Calculated properties

According to rVV10, In4Se5S3 (Cm) has a mean atomic volume of 25.7 Å3/atom.
According to DFT-PBEsol, CuBiS2 (R-3m) has a mean atomic volume of 26.7 Å3/atom. Experimentally, CuBiS2 (Pnma) has a volume of 21.81 Å³/atom (diffraction).
According to hybrid DFT (HSE06), Nb3TaSe3S3 (Pm) has a mean atomic volume of 19.0 Å3/atom.
According to SevenNet-0 (machine-learned potential), Co4Ga3Al (P4/mmm) has a mean atomic volume of 11.9 Å3/atom.
At the hybrid DFT (HSE06) level, MnK2F5 (P4/mmm) (remark: not the ground state) shows a mean atomic volume of 17.8 Å3/atom.
According to DFT-PBEsol, Al5AgNi4 (P4/mmm) has a mean atomic volume of 12.6 Å3/atom.
According to PET-OMat-S (machine-learned potential), CuBa2F6 (Cmce) has a mean atomic volume of 16.2 Å3/atom. Measurements on it find a volume of 15.09 Å³/atom (diffraction).
According to DFT-PBEsol, CaBa (P4/nmm) has a mean atomic volume of 48.9 Å3/atom.
According to DFT (r2SCAN), AuAgCaSiS4 (C2) has a mean atomic volume of 22.4 Å3/atom.
At the vdW-DF-cx level, BaCa2Zn11 (Immm) shows a mean atomic volume of 18.6 Å3/atom.
At the PET-MAD-S 1.6 (machine-learned potential) level, ZnBeGe2As4 (I-42m) shows a mean atomic volume of 21.2 Å3/atom.
At the DFT-PBEsol level, Ba2Pt6GeAs (R-3m) shows a mean atomic volume of 21.3 Å3/atom.
According to DFT (r2SCAN), Al5PNAsSb2 (Cm) has a mean atomic volume of 21.4 Å3/atom.
At the DFT (r2SCAN) level, Al2Ni2TaTiSi2 (Pmm2) shows a mean atomic volume of 13.7 Å3/atom.
At the DFT (r2SCAN) level, L12 Ni3Ge shows a mean atomic volume of 11.0 Å3/atom.
At the r²SCAN+D3(BJ)-ATM level, Ga2RhSc3 (P4/mmm) shows a mean atomic volume of 17.7 Å3/atom.
According to DFT (LDA), BiInRb2I6 (Fm-3m) has a mean atomic volume of 44.7 Å3/atom.
According to DFT (LDA), Ag3CaSrBaO6 (Cm) has a mean atomic volume of 14.3 Å3/atom.
According to MACE-MPA-0 (machine-learned potential), Al2CoY (Cmcm) has a mean atomic volume of 17.7 Å3/atom.
At the SevenNet-0+D3(BJ) (machine-learned potential) level, CuBiO2 (C2/m) shows a mean atomic volume of 17.2 Å3/atom.
According to DFT-PBEsol, zinc-blende HgSe has a mean atomic volume of 28.8 Å3/atom. Experiment gives it a volume of 28.07 Å³/atom (diffraction).
At the r²SCAN+D3(BJ)-ATM level, Al6Ga4TiHf (I-42m) shows a mean atomic volume of 17.0 Å3/atom.
According to vdW-DF3-opt1, PdCs2Te2 (Pbam) has a mean atomic volume of 36.7 Å3/atom.
According to SOGGA11, WO2 (Fddd) has a mean atomic volume of 10.9 Å3/atom. Experiment gives WO2 (P21/c) a volume of 11.09 Å³/atom (diffraction).
At the hybrid DFT (HSE06) level, ScYN2 (I41/amd) shows a mean atomic volume of 13.0 Å3/atom.
According to rev-vdW-DF2, vacancy-ordered double perovskite SnRb2Cl6 has a mean atomic volume of 28.7 Å3/atom. As measured, SnRb2Cl6 (Fm-3m) has a volume of 28.94 Å³/atom (diffraction).
At the DFT (LDA) level, Cs3InF4 (R3m) shows a mean atomic volume of 23.7 Å3/atom.
According to DFT (r2SCAN), AlBN2 (P-4m2) has a mean atomic volume of 8.0 Å3/atom.
At the DFT-PBEsol level, CaAsP2 (P-1) shows a mean atomic volume of 20.8 Å3/atom.
At the hybrid DFT (HSE06) level, GaSc2N3 (Imm2) shows a mean atomic volume of 13.4 Å3/atom.
According to DFT (r2SCAN), Mn2La3N5 (Immm) (remark: not the ground state; doubtful) has a mean atomic volume of 14.5 Å3/atom.
At the DFT-PBEsol level, Pt6Fe7 (R-3m) shows a mean atomic volume of 13.0 Å3/atom.